RbTl3Br4 (Pm-3m) by DFT (r2SCAN) → V/N 38.2 A^3/atom
MoO$_3$·H$_2$O (Cmc2$_1$) by r²SCAN+D4 → V/N 10.3 A^3/atom
NiSeI (Pmmn) by r²SCAN+rVV10 → V/N 24.6 A^3/atom
Cs2MnCrBr6 (I4/mmm) by r²SCAN+U+rVV10 → V/N 31.0 A^3/atom
SrIn$_2$As$_2$ (P6$_3$/mmc) by DFT (r2SCAN) → V/N 28.5 A^3/atom
tetragonal CsAuCl$_3$ perovskite (I4/mmm) by DFT (r2SCAN) → V/N 30.6 A^3/atom [observed: volume 30.49 Å³/atom (diffraction)]
Eu$_3$Rh$_8$B$_6$ (Fmmm) by DFT (r2SCAN) → V/N 13.7 A^3/atom [observed: volume 13.71 Å³/atom (diffraction)]
TbTe (P6$_3$/mmc) by DFT (r2SCAN) → V/N 29.8 A^3/atom [observed: TbTe (Fm-3m): volume 28.51 Å³/atom (diffraction)]
K$_2$S$_2$O$_8$ (P$\bar{1}$) by hybrid DFT (HSE06) → V/N 16.4 A^3/atom [observed: volume 14.60 Å³/atom (diffraction)]
3R-TaS$_2$ by optB86b-vdW → V/N 19.4 A^3/atom [observed: TaS2 (Fmm2): volume 35.06 Å³/atom (diffraction)]
NaNbBr$_2$Cl$_6$ (P$\bar{1}$) by optB86b-vdW → V/N 28.6 A^3/atom
LiSc$_3$O$_4$ (Pm$\bar{3}$m) by DFT (PBEsol) → V/N 10.2 A^3/atom
ScZrInN (P-6m2) by DFT (r2SCAN) → V/N 17.3 A^3/atom
TlCu$_6$S$_4$ (I4/mmm) by DFT (r2SCAN) → V/N 16.7 A^3/atom
ScInPb$_2$ (P4/mmm) by DFT (r2SCAN) → V/N 25.8 A^3/atom
RbAuCl$_3$ (C2/m) by r²SCAN+rVV10 → V/N 28.1 A^3/atom